Ba5(BO3)3F in Pnma
functional: vdW-DF2
energy of formation: -3.21 eV/atom

monoclinic Al<sub>13</sub>Fe<sub>4</sub>
functional: optB88-vdW
volume: 14.3 Å³/atom

K<sub>2</sub>O<sub>3</sub>Si in P2<sub>1</sub>/c, #14
functional: vdW-DF3-opt2
calculated least direct gap: 3.82 eV

Mo<sub>3</sub>Ni<sub>2</sub>O<sub>8</sub> in P6<sub>3</sub>mc, #186
functional: revPBE+D3
remark: D3 may have made this false; in its own antiferromagnetic order
net moment: 0.00 μB/atom

marcasite-type RuSb<sub>2</sub>
functional: BEEF-vdW
lattice constant a: 6.054 Å
lattice constant b: 6.797 Å
lattice constant c: 3.244 Å
experimental value: a = 5.951, b = 6.674, c = 3.179 Å (X-ray diffraction, on the paper's own axes)

L12 Pt<sub>3</sub>Sc in Pm-3m, #221
functional: r2SCAN
lattice constant a: 3.985 Å
experimental value: a = 3.958 Å (diffraction)

Fe<sub>2</sub>O<sub>4</sub>Ti in Imma, #74
functional: PBE0
calculated least direct gap: 2.22 eV
experimental value: Fe2O4Ti (Fd-3m): band gap = 2.12 eV

NaCl-type SeSr
functional: r2SCAN-L
TO phonon at Γ: 136 cm⁻¹
experimental value: zone-centre TO phonon = 141 cm⁻¹

Laves phase CsBi2 in Fd-3m
functional: r2SCAN+rVV10
energy of formation: -0.40 eV/atom

hexagonal close-packed Zn
functional: r2SCANh
remark: without LO-TO splitting
top optical phonon: 132 cm-1
experimental value: highest zone-centre phonon = 4.57 THz, or 152 cm⁻¹ (hcp, 80 K, Γ3+ mode)

LuSi in Cmcm, #63
functional: rVV10
energy of formation: -0.69 eV/atom

Au<sub>2</sub>Ho in I4/mmm, #139
functional: BLYP
lattice constant a: 3.829 Å
lattice constant c: 9.151 Å
experimental value: a = 3.675 Å (C11 type)

Ni<sub>3</sub>O<sub>6</sub>Te in R3, #146
functional: LAK
calculated band gap: 2.06 eV
experimental value: band gap = 2.6 eV (single crystal, optical transmittance)

tetragonal Al<sub>3</sub>Zr
functional: r2SCAN+D3
volume: 16.9 Å³/atom
experimental value: volume = 17.34 Å³/atom (diffraction)

zinc-blende CdS in F-43m
functional: optB88-vdW
energy of formation: -0.68 eV/atom
experimental value: formation enthalpy = -147.6 kJ/mol (powder, 298 K, oxide melt drop solution calorimetry)

Be4B in P4/nmm
functional: B3LYP
elastic constant C33: 310 GPa
elastic constant C44: 168 GPa
elastic constant C66: 122 GPa

Br<sub>9</sub>Rb<sub>3</sub>Sb<sub>2</sub> in P-3m1, #164
functional: r2SCAN+D3
calculated band gap: 2.01 eV
experimental value: optical gap = 2.48 eV (at an unstated temperature)

URu2Si2 in I4/mmm
functional: HSE06+D3
spin moment of U: 2.29 μB
experimental value: ordered moment = 0.03 μB (for U, approximate saturation moment)

SrBi2Nb2O9 in Cmc21
functional: vdW-DF-cx
lattice constant a: 24.747 Å
lattice constant b: 5.548 Å
lattice constant c: 5.544 Å
experimental value: a = 25, b = 5.506, c = 5.506 Å (diffraction, on the paper's own axes)

UO2 in Fm-3m
functional: HSE06+D3
volume: 13.3 Å³/atom
experimental value: volume = 13.63 Å³/atom (diffraction)

LuNi2B2C in I4/mmm
functional: optB88-vdW
bulk modulus: 190 GPa

A15 Cr<sub>3</sub>Si
functional: r2SCAN+rVV10
bulk modulus: 161 GPa

chalcopyrite AlCuS<sub>2</sub> in I-42d, #122
functional: revPBE+D3
volume: 17.8 Å³/atom
experimental value: volume = 18.57 Å³/atom (diffraction)

Tl6SeI4 in P4/mnc
functional: r2SCAN+D4
energy of formation: -0.69 eV/atom
experimental value: formation enthalpy = -609.7 kJ/mol (298 K, EMF)

delafossite CuGaO2 in R-3m
functional: PBE+D3
energy of formation: -1.32 eV/atom

hexagonal B<sub>2</sub>Re in P6<sub>3</sub>/mmc, #194
functional: r2SCAN+rVV10
isotropic shear modulus: 295 GPa
isotropic Young's modulus: 694 GPa
isotropic Poisson's ratio: 0.178
elastic constant C11: 681 GPa
elastic constant C12: 163 GPa
elastic constant C13: 127 GPa
experimental value: shear modulus = 276 GPa (polycrystal, 300 K, resonant ultrasound spectroscopy), Young's modulus = 712 GPa, Poisson's ratio = 0.163 (polycrystal, 300 K, resonant ultrasound spectroscopy), C11 = 674 GPa (hexagonal B2Re type, 295 K, resonant ultrasound spectroscopy), C12 = 192 GPa (hexagonal B2Re type, 295 K, resonant ultrasound spectroscopy), C13 = 185 GPa (295 K, resonant ultrasound spectroscopy)

La4FeSb2S10 in Pbcm
functional: PBE0
spin moment of Fe: 3.36 μB

Na<sub>2</sub>O<sub>7</sub>Ti<sub>3</sub> in P2<sub>1</sub>/m, #11
functional: revPBE
lattice constant a: 8.757 Å
lattice constant b: 3.834 Å
lattice constant c: 9.318 Å
cell angle β: 101.70 degrees

F<sub>3</sub>MnNa in Pnma, #62
functional: B3LYP
calculated least direct gap: 5.08 eV

Pt2Al3 in P-3m1
functional: r2SCAN+rVV10
cohesive energy: 5.75 eV per atom

Cs2AgSbCl6 double perovskite in Fm-3m
functional: r2SCAN
cohesive energy: 2.96 eV per atom

beta-Ag<sub>2</sub>Te in P2<sub>1</sub>/c, #14
functional: PBEsol
calculated band gap: 0.00 eV
experimental value: band gap = 0.06 eV (bulk)